Computed values

Compound  Symmetry  Theory  Birefringence δ  n  measured
BeLi₂O₄Si  Pc  HSE06, of the electrons alone, at long wavelengths  0.015  1.620  refractive index 1.633 (at 589 nm, greatest principal value)
CaGe₂O₅  P-1  r²SCANh, of the electrons alone, at long wavelengths  0.056  1.843  -
Ca2V2O7  P-1  r²SCAN, of the electrons alone, at long wavelengths  0.066  1.899  -
Pb2TeBr2  P-3m1  HSEsol, of the electrons alone, at long wavelengths  0.705  2.698  -
reidite (ZrSiO4)  I41/a  r²SCAN, of the electrons alone, at long wavelengths  0.011  2.056  ZrSiO4 (zircon, I41/amd): size of the birefringence 0.059 (at 589 nm, high type), refractive index 1.923 (at 589.3 nm, 293 K)
ZnIn2Te4  I-4  r²SCAN, of the electrons alone, at long wavelengths  0.030  2.954  -
Li2CaSiO4  I-42m  r²SCAN, of the electrons alone, at long wavelengths  0.021  1.703  -
strontium oxide SrO  Pm-3m  PBE0, of the electrons alone, at long wavelengths  0.000  1.970  SrO (Fm-3m): refractive index 1.87 (average index)
chalcopyrite AlCuS₂  -  r²SCANh, of the electrons alone, at long wavelengths  0.023  2.358  refractive index 2.4 (chalcopyrite)
calcium indium nitride Ca₃InN₃  P6₃/m  r²SCAN, of the electrons alone, at long wavelengths  0.351  2.580  -
rubidium silver lutetium fluoride Rb₂AgLuF₆  P2₁/c  HSE06, of the electrons alone, at long wavelengths  0.001  1.461  -
Cd2SnGeP4  I-4  r²SCANh, of the electrons alone, at long wavelengths  0.024  3.139  -
A-type Dy₂O₃  -  PBE0, of the electrons alone, at long wavelengths  0.042  1.986  Dy2O3 (Ia-3): refractive index 1.9757 (single crystal, at 589.3 nm, small-prism refractometry)
calcium tantalum molybdenum oxide Ca₂TaMoO₆  P2₁/m  HSE06, on the structure from r²SCAN+U, of the electrons alone, at long wavelengths  0.066  2.235  -
manganese niobium oxide Mn₃Nb₆O₁₁  P-3m1  HSE06, on the structure from r²SCAN+U, of the electrons alone, at long wavelengths  0.257  2.615  -
wurtz-stannite AgCd₂GaS₄  -  r²SCAN, of the electrons alone, at long wavelengths  0.033  2.388  -
SrBON  R-3c  r²SCAN, of the electrons alone, at long wavelengths  0.151  1.891  -
Mg3Nb2O8  I41/a  r²SCAN, of the electrons alone, at long wavelengths  0.027  2.006  -
Ag₂SeSiTe₂  Cmc2₁  r²SCAN, of the electrons alone, at long wavelengths  0.251  3.116  -
Cu2MgGeTe4  I-42m  r²SCAN, of the electrons alone, at long wavelengths  0.329  3.554  -
lutetium molybdenum oxide LuMoO₄  P-1  r²SCANh, of the electrons alone, at long wavelengths  0.444  2.239  -
calcium tungsten oxide Ca₂WO₅  P2₁/c  HSE06, of the electrons alone, at long wavelengths  0.034  1.977  -
beryllium aluminum oxide BeAl₂O₄  Pnma  r²SCAN, of the electrons alone, at long wavelengths  0.007  1.729  size of the birefringence 0.009 (chrysoberyl, single crystal, natural gem), refractive index 1.75 (at 589 nm)
GeO₈Ti₃  C222  r²SCANh, of the electrons alone, at long wavelengths  0.014  2.245  -